Crystal & Symmetry & System & Functional & Calculated energy gap [eV] & measured \\
\hline
CaAlGeH & P3m1 & - & PBE0 & 1.7 & - \\
triclinic Mg₂V₂O₇ & P-1, triclinic & - & HISS & 5.0 & - \\
orthorhombic ScGa₂AlN₄ & Cmmm, orthorhombic & +2% (010) biaxial strain & mBEEF & 0.7 & - \\
rhombohedral Ga₂Al₂BAs₅ & R3m, rhombohedral & - & r2SCAN50 & 3.1 & - \\
β-HgS & F-43m & - & HSE06+D3(BJ) & 0.4 & HgS (F-43m): optical gap 0.54 eV (film, absorption edge from transmission and reflection) \\
trigonal KLiPdCl₆ & P312, trigonal & -2.4% biaxial strain parallel to (11-20), zero out-of-plane strain & DD-RSH-CAM & 4.1 & - \\
monoclinic Mg₃CdHg₂Te₆ & C2/m, monoclinic & - & HSE & 1.4 & - \\
Mg2Sn3 & R-3m & on the lattice of Mg2In3 & HSE & 0.0 & - \\
monoclinic Li₂TeIBr₅ & Cm, monoclinic & - & HSE06+D3 & 2.8 & - \\
trigonal TiO₂ & P3₂21, trigonal & - & HSE & 5.1 & TiO2 (TiO2(B)): band gap 3.0 eV (n-type) \\
RuRhGa2 & Fm-3m & - & LDA & 0.0 & - \\
monoclinic Al₂InGa₂As₅ & Cm, monoclinic & - & HLE16 & 1.0 & - \\